Computed values

Task: estimate the r2SCAN result for the (310) surface of antiperovskite Fe3RhN [Pm-3m].
Answer: work function Φ 4.15 eV

Q: What does r2SCAN give for trigonal Fe₇Mn₂ [P3̄m1]?
A: The D_calc is 7.41 g cm⁻³ and the density of states at the Fermi energy is 0.778 per eV per atom.

Task: estimate the r²SCAN+rVV10 result for the (101̄) surface of monoclinic CuTe₄V₂ [Pm].
Answer: surface energy γ 0.51 J m⁻²

Task: estimate the r2SCAN result for rhombohedral N₂Ti₃ [R3̄c].
Answer: E_ads(Cl) − E_ads(OH) (r²SCAN) -0.318 eV

Q: What does r²SCAN+rVV10 give for rhombohedral GeI₂ [R3̄m]?
A: The volume per atom is 35.9 Å3/atom.
Measurements on GeI2 (P-6m2) find a volume of 32.94 Å³/atom (diffraction).

Task: estimate the r²SCAN+U result for the (001) surface of monoclinic FeGaLa₂O₆ [P2₁/c].
Answer: surface energy γ 1.25 J m⁻²

Q: What does r2SCAN give for monoclinic Ca₂GaNSn [P2₁/m]?
A: The formation enthalpy is -0.74 eV/atom.

Task: estimate the r2SCAN result for rhombohedral AlS [R3m].
Answer: r2SCAN electronic dielectric constant 5.32

Task: estimate the r²SCAN+U result for monoclinic Co₂O₈Te₃ [C2/c].
Answer: maximum on-site magnetic moment 2.59 Bohr magnetons, μ_0M_s 0.00 T and energy of the lowest non-ferromagnetic order relative to the ferromagnetic state -15 meV per magnetic atom

Task: estimate the the study of adsorption in HSE06+D4 (starting from r²SCAN+rVV10's structures) result for the (103) surface of monoclinic ordered Sb₂Se₁.₅S₁.₅ [P2₁/m].
Answer: E_ads of CO (HSE06+D4) -0.13 eV

Q: What does DD-RSH-CAM, as a correction to r²SCAN+rVV10 give for the (110) surface of tetragonal Ga₂GeN₄Zn [I4̄2m] (against: GaN)?
A: The DD-RSH-CAM ionization potential is 6.94 eV and the electron affinity χ calculated with DD-RSH-CAM is 3.45 eV.

Task: estimate the r2SCAN result for trigonal CaCd₂P₂ [P3̄m1].
Answer: r2SCAN electronic dielectric constant 9.89